CuGeP₃Si (Cc) by r2SCAN+rVV10, averaged at 300 K -> average hole effective mass 0.40 m_0
Ag₂BaS₄Ti (I4̄2m) by r2SCAN meta-GGA -> net spin moment 0.0 Bohr magnetons per atom
CaPtSi (P2₁3) by r2SCAN meta-GGA -> V/N 21 Å³/atom
MoSeS (P63mc) by HSE06+D3 -> computed electronic band gap 1.1 eV [experiment: MoSeS (Janus 1H monolayer, P3m1): optical gap 1.75 eV (monolayer, 77 K, photoluminescence)]
CaCrO₄ (I4₁/amd) by HSE06 hybrid DFT -> computed direct band gap 3.68 eV
Te₃Tl₂ (Pnma) by r2SCAN meta-GGA -> decomposition energy ΔEd (compound minus competing phases) 17 meV atom⁻¹
V2RhAl2 (I4/mmm) by r2SCAN meta-GGA -> net spin moment 0.0 Bohr magnetons per atom
H₂O₂Zn (P2₁) by rev-vdW-DF2, at 0 K, by one route -> spontaneous polarization Ps 4.7 μC/cm²
CdF₁₂Ge₂K₂ (P4̄), gap: G0W0, wavelength: 193, thickness: 500 by r2SCAN with independent particles and G0W0's gap, at long wavelengths -> zero-frequency IPA refractive index n(0) 1.36, long-wavelength birefringence in the independent-particle approximation 0.002
MgO₆Si₂Zn (P2₁/c) by r2SCAN meta-GGA -> V/N 11 Å³/atom
In₂Nb₃ScTi₂ (P4/mmm) by r2SCAN+rVV10 -> mass per unit volume 7.08 g/cm³, atomisation energy per atom 5.20 eV per atom, density of states at the Fermi level 1.011 per eV per atom
ScZnGa2 (P4/mmm) by r2SCAN meta-GGA -> ΔEf -0.5 eV per atom